Simulation summary

Within GGA-PBEsol, tetragonal AlIn₄P₄Sb [I4̄, No. 82] is found to have an electron effective mass of 0.06 m_e.

Measurements on GaSe (P63/mmc) find a band gap of 2.01 eV (295 K, photoluminescence peak). Within HSE06@PBE, β-GaSe is found to have a computed widest gap near the Fermi level of 1.563 eV and a computed gap between filled and empty levels of 1.563 eV.

Within BLYP, the (10-10) surface of MoN [P63/mmc] (4.9 Å film) is found to have a density of states within about 0.2 eV of the Fermi level of 0.530 states/eV per atom.

Li_Au⁰ in cubic AuLi₃ [Fm3̄m, No. 225] (32-site supercell, μ_Au at the Au-rich limit) was studied in PET-OMat-S (machine-learned potential), where its formation energy equals 2.28 eV.

Within GGA-PBE, the (110) surface of GdO [F-43m] (7.6 Å film) (remark: not the ground state) is found to have a largest spin moment on one atom of 6.771 μB.

The (001) surface of Cu2MnSn [Cmcm] (6.5 Å film) was studied in GGA-PBEsol, where its work function equals 4.46 eV.

When undoped BBaFO3Zn (P-6) is measured, the optical gap is 5.56 eV (UV cut-off). Within GGA-PBE, V_B⁰ in hexagonal BBaFO₃Zn [P6̄, No. 174] (simulation box of 28 atoms) is found to have a computed widest gap near the Fermi level of 2.204 eV and a computed gap between filled and empty levels of 0.662 eV.

Within r²SCAN, the (010) surface of Pb5S4Te [C2/m] (4.3 Å film) (remark: doubtful: it includes the strain energy of another functional's geometry) is found to have a surface energy of 0.21 J/m2.

Within GGA-PBEsol, a (112̄0)-oriented surface of β-B₂Mo [R3̄m, No. 166] (film 9.1 angstroms in thickness) is found to have a density of states within about 0.2 eV of the Fermi level of 0.438 states/eV per atom.

Within GGA-PBEsol, cubic Laves phase EuPd₂ (remark: doubtful) is found to have a density of states within about 0.4 eV of the Fermi level of 1.449 states/eV per atom and a spin polarisation near the Fermi level of 69.28 %.

Within GGA-PBEsol, a (010)-oriented surface of marcasite-type CuSe₂ (film 18.7 angstroms in thickness) is found to have a density of states within about 0.2 eV of the Fermi level of 0.523 states/eV per atom.

Within GGA-PBE, the (100) surface of TaNbP2 [Imm2] (6.7 Å film) is found to have a mean distance to the nearest neighbour of 2.464 Å, a distance between the film's outermost nuclei of 5.273 Å and a shortest distance between two atoms of 2.396 Å.

A (112̄0)-oriented surface of trigonal C₂HfSi [P3m1, No. 156] (film 6.7 angstroms in thickness) was studied in HSE06@PBE, where its ionization potential equals 4.13 eV.

N_C in a sheet of C (1/32 substitution) was studied in GGA-PBEsol (remark: doubtful: the k-mesh, or the interpolation on it, may be too coarse), where its substitution energy equals 0.73 eV.

Within HSE, a (100)-oriented surface of orthorhombic GeO₄Sn [Pmn2₁, No. 31] (film 9.3 angstroms in thickness) is found to have an electron affinity of 6.05 eV.

V_O⁰ (site 1 of 6) in monoclinic La₂LuO₆Sc [Pm, No. 6] (30-atom supercell, referenced to the pure elements) was studied in GGA-PBE (remark: doubtful: it includes the strain energy of another functional's geometry), where its formation energy equals 6.19 eV.